HSE06+BSE gives monoclinic Hf3Ca2O8 (C2/m, No. 12) a binding energy of the lowest Q = 0 exciton of 0.805 eV, an energy of the first bright exciton of 5.236 eV and a BSE refractive index at 589 nm of 2.011. DFT-LDA gives rhombohedral TaS2 (R-3m, No. 166) (-2.4% uniaxial strain along [1-100], other dimensions held) a lowest Γ-point phonon frequency excluding acoustic modes (imaginary reported as negative) of 226.7 1/cm. SCAN gives cubic TaBiSr2O6 (Fm-3m, No. 225) a V/N of 15.3 A^3/atom. r2SCAN+D3(BJ) gives Mg2Cd3SSe4 (R3m) a relative permittivity εr (electronic contribution, averaged over directions) of 5.336 and a long-wavelength index of refraction (isotropic average) of 2.310. DFT-LDA predicts that hexagonal MoPtTe4 (P-6m2, No. 187) has a DOS near EF (about ±0.2 eV) of 0.398 states/eV per atom, a G_VRH of 29.68 GPa, an isotropic Young's modulus in the Voigt–Reuss–Hill (VRH) scheme of 74.50 GPa, an elastic constant C11 of 107.2 GPa, an elastic constant C12 of 37.64 GPa and an elastic constant C13 of 32.46 GPa. rVV10 predicts that trigonal RuSF (P3m1, No. 156) has a lowest Γ-point phonon frequency excluding acoustic modes (imaginary reported as negative) of 190.1 1/cm. rVV10 gives rhombohedral SnTeH2 (R-3m, No. 166) a V/N of 17.7 A^3/atom. PET-OMAD-S+D3(BJ) (machine-learned potential) gives orthorhombic GaIn3As2P2 (Pmm2, No. 25) a V/N of 24.6 A^3/atom. MS-PBEl gives wurtzite-derived Zn2PN3 a V/N of 10.6 A^3/atom. MACE-MPA-0 (machine-learned potential) gives Mg2GeSiP4 (I-4) a G_VRH of 28.67 GPa, an isotropic Young's modulus in the Voigt–Reuss–Hill (VRH) scheme of 76.61 GPa, an elastic constant C11 of 119.6 GPa, an elastic constant C12 of 70.16 GPa, an elastic constant C13 of 66.13 GPa and an elastic constant C33 of 79.91 GPa. r2SCAN+rVV10 gives Nb4Mn (I4/m) (+3% biaxial strain in the (001) plane) a calculated bandgap energy of 0.00 eV. DFT (PBEsol) gives tetragonal GaZnN2 (P-4m2, No. 115) (remark: doubtful: the cell and its end members may not have kept one structure) a mixing energy relative to ZnN and GaN in the F-43m structure of 13.50 meV per atom. r2SCAN meta-GGA gives Hf2Zr2N3 (I4/mmm) (on the lattice of Hf2Nb2N3) a nearest-neighbor distance averaged over all atoms of 2.161 angstrom and a mean bond length between the Zr site and its 4 nearest neighbours of 2.215 angstrom. MACE-MPA-0 (machine-learned potential) gives monoclinic NbBiSr2O6 (C2/m, No. 12) a bulk modulus K of 123 GPa. MS-B86bl predicts that tetragonal CuK4TlO2S (P4/mmm, No. 123) (remark: doubtful) has a reciprocal of the direction-averaged inverse hole effective mass of 4.641 mₑ. HSE06 hybrid DFT predicts that trigonal CdBa2H6 (P-3m1, No. 164) has a calculated minimum direct band gap of 2.448 eV. HSE06 hybrid DFT gives cubic InTaF6 (Fm-3m, No. 225) (remark: doubtful) a mean bond length between the In site and its 6 nearest neighbours of 2.838 angstrom. r2SCAN+rVV10 gives Cu2MnGeS4 (I-4) a V/N of 18.8 A^3/atom. HSE06 hybrid DFT gives ferruccite (NaBF4) (Cmcm, No. 63) a V/N of 12.3 A^3/atom. In the lab, it shows a volume of 12.11 Å³/atom (diffraction). WC predicts that La2InS4Cl (C2/m) has a reciprocal of the direction-averaged inverse hole effective mass of 0.476 mₑ. r2SCAN meta-GGA gives cubic Ni3Cr (Pm-3m, No. 221) (on the lattice of CrIr3) (remark: doubtful: the cells may be in different spin or electronic states, so their differences needn't come from the stated change; without LO-TO splitting) an ω_max(Γ) of 190 1/cm. PET-OMat-S+D3(BJ) (machine-learned potential) gives hexagonal LiO (P63/mmc) (+1% biaxial strain in the (11-20) plane) a V/N of 8.0 A^3/atom. When unstrained LiO (P63/mmc) is measured, the volume is 8.47 Å³/atom (diffraction). r2SCAN meta-GGA gives hexagonal PtRhTa (P63/mmc, No. 194) a DOS near EF (about ±0.2 eV) of 0.453 states/eV per atom, a directionally averaged bare plasma frequency of 2.964 eV, an in-plane Drude plasma frequency of 2.899 eV, a free-carrier plasma energy in the c direction of 3.090 eV, a directionally averaged resistivity–mean free path product of 28.28 10⁻¹⁶ Ω m² and a basal-plane ρλ of 29.43 10⁻¹⁶ Ω m². optB86b-vdW gives tetragonal Li7Co (I4/mmm, No. 139) (remark: doubtful: it includes the strain energy of another functional's geometry) an enthalpy of formation of 0.18 eV atom⁻¹. r2SCAN meta-GGA gives RbSnInBr4Cl2 (C2) (-1.6% biaxial strain in the (001) plane) an E_strain of 1.458 meV per atom and an avg. in-plane stress (+ = tension) of -0.386 GPa. r2SCAN meta-GGA gives YRuGe3 (I4mm) a crystal density of 7.152 g/cm^3, a nearest-neighbor distance averaged over all atoms of 2.523 angstrom, a cell length a of 4.336 angstrom, a c of 10.07 angstrom and a mean bond length between the Ru site and its 5 nearest neighbours of 2.389 angstrom. r2SCAN meta-GGA predicts that hexagonal Sn2CGe (P63mc, No. 186) (-2.4% biaxial strain in the (10-10) plane) has a DOS near EF (about ±0.2 eV) of 0.147 states/eV per atom, an E_strain of 13.16 meV per atom and an avg. in-plane stress (+ = tension) of -4.128 GPa. r2SCAN meta-GGA predicts that orthorhombic HfTa3C4 (Pmmm, No. 47) (on the lattice of Ta3TiC4) has a room-temperature resistivity of 17.9 μΩ·cm. DFT (PBEsol) predicts that orthorhombic Hg2ZnTe3 (I212121, No. 24) has a DOS near EF (about ±0.4 eV) of 0.069 states/eV per atom. PET-OMat-S (machine-learned potential) gives rhombohedral BiTlSe2 (R3m, No. 160) a lowest Γ-point phonon frequency excluding acoustic modes (imaginary reported as negative) of 35.00 1/cm. r2SCAN meta-GGA predicts that CsAcS2 (R-3m) has a cell length a of 4.480 angstrom, a c of 24.36 angstrom, a crystal density of 4.989 g/cm^3, a nearest-neighbor distance averaged over all atoms of 3.166 angstrom and a mean S–neighbor distance (3 nearest neighbors) of 3.024 angstrom. WC predicts that monoclinic AgCuLa2Cd2P4 (Cm, No. 8) (remark: doubtful: the gap is so narrow that the bands may be inverted) has an electron band mass of 0.29 mₑ.